LDA predicts that rhombohedral InScN$_{2}$ (space group R$\bar{3}$m, rhombohedral) (-3.6% isotropic strain within the (0001) plane) has an average volume per atom of 11.1 Å3/atom.
LDA predicts that hexagonal Ni$_{6}$PSn$_{2}$ (space group P$\bar{6}$2m, hexagonal) has an average volume per atom of 12.6 Å3/atom.
SevenNet-0 (machine-learned potential) predicts that orthorhombic Hf$_{2}$MgO$_{5}$ (space group Cmcm, orthorhombic) has an average volume per atom of 13.5 Å3/atom.
LDA gives tetragonal Mg$_{2}$Na$_{2}$CS (space group P4mm, tetragonal) an average volume per atom of 17.6 Å3/atom.
MACE-MPA-0 (machine-learned potential) gives orthorhombic In$_{2}$TeS (space group Ima2, orthorhombic) (uniaxially strained by +2% along [100]) (remark: doubtful: it relaxed to a cell whose proportions differ from the given one's by over 8%) an average volume per atom of 32.5 Å3/atom.
MACE-MPA-0 (machine-learned potential) gives PtGeSSe (space group P4mm) an average volume per atom of 19.3 Å3/atom.
SevenNet-0 (machine-learned potential) predicts that orthorhombic WSnO$_{5}$ (space group Amm2, orthorhombic) has an average volume per atom of 14.6 Å3/atom.
GGA-PBEsol gives monoclinic Al$_{6}$FeMo (space group C2/m, monoclinic) an average volume per atom of 14.1 Å3/atom.
GGA-PBEsol predicts that t-Bi$_{2}$Pt has an average volume per atom of 25.5 Å3/atom. Measurements on Bi2Pt (Pa-3) find a volume of 25.08 Å³/atom (diffraction).
r²SCAN predicts that rock-salt SnSe (space group Fm-3m) (-0.75% uniaxial strain along [001]) has an average volume per atom of 27.0 Å3/atom. In experiments on unstrained SnSe (Fm-3m), the volume is 27.27 Å³/atom (diffraction).
GGA-PBE gives orthorhombic ZrPbO$_{3}$ (space group Amm2, orthorhombic) an average volume per atom of 15.0 Å3/atom. Measurements on ZrPbO3 (Amm2) find a volume of 14.36 Å³/atom (diffraction).
SevenNet-0 (machine-learned potential) gives Cu$_{2}$Mg Laves phase (pressure: 15 GPa) an average volume per atom of 12.8 Å3/atom. In experiments on Cu2Mg (Fd-3m) at ambient pressure, the volume is 14.42 Å³/atom (diffraction).
GGA-PBE gives tetragonal Bi$_{2}$GaTl (space group P4/mmm, tetragonal) (uniaxially strained by -0.8% along [100]) an average volume per atom of 29.6 Å3/atom.
GGA-PBE gives NaMgF3 (space group Pm-3m) an average volume per atom of 12.7 Å3/atom. In experiments on NaMgF3 (Pnma), the volume is 11.28 Å³/atom (diffraction).
LDA gives cubic Al$_{2}$PdLi (space group Fm$\bar{3}$m, cubic) an average volume per atom of 13.5 Å3/atom. When Al2PdLi (Fm-3m) is measured, the volume is 13.81 Å³/atom (diffraction).
r2SCAN+rVV10 predicts that Ge2Ga2Te5 (space group P-3m1) has an average volume per atom of 27.0 Å3/atom.
LDA predicts that monoclinic VTa$_{3}$S$_{10}$ (space group Pm, monoclinic) has an average volume per atom of 22.6 Å3/atom.
GGA-PBEsol gives tetragonal CPb$_{3}$ (space group P$\bar{4}$m2, tetragonal) an average volume per atom of 26.9 Å3/atom.
CHGNet 0.3.0 (machine-learned potential) gives trigonal Ge$_{3}$Si$_{5}$ (space group P3m1, trigonal) an average volume per atom of 21.6 Å3/atom.
GGA-PBEsol gives tetragonal Zr$_{2}$Hf$_{5}$C$_{7}$ (space group I4/mmm, tetragonal) an average volume per atom of 12.4 Å3/atom.
GGA-PBE gives cubic Ga$_{2}$AgLi (space group Fm$\bar{3}$m, cubic) an average volume per atom of 16.7 Å3/atom.
GGA-PBE predicts that hexagonal Fe$_{2}$Si (space group P6$_{3}$/mmc, hexagonal) has an average volume per atom of 11.4 Å3/atom.
PET-OMat-S (machine-learned potential) gives orthorhombic In$_{12}$CuAg$_{2}$Au (space group Pmm2, orthorhombic) an average volume per atom of 25.5 Å3/atom.
r²SCAN predicts that hexagonal Pd$_{4}$GeSi (space group P$\bar{6}$, hexagonal) (-0.75% isotropic strain within the (0001) plane) has an average volume per atom of 14.5 Å3/atom.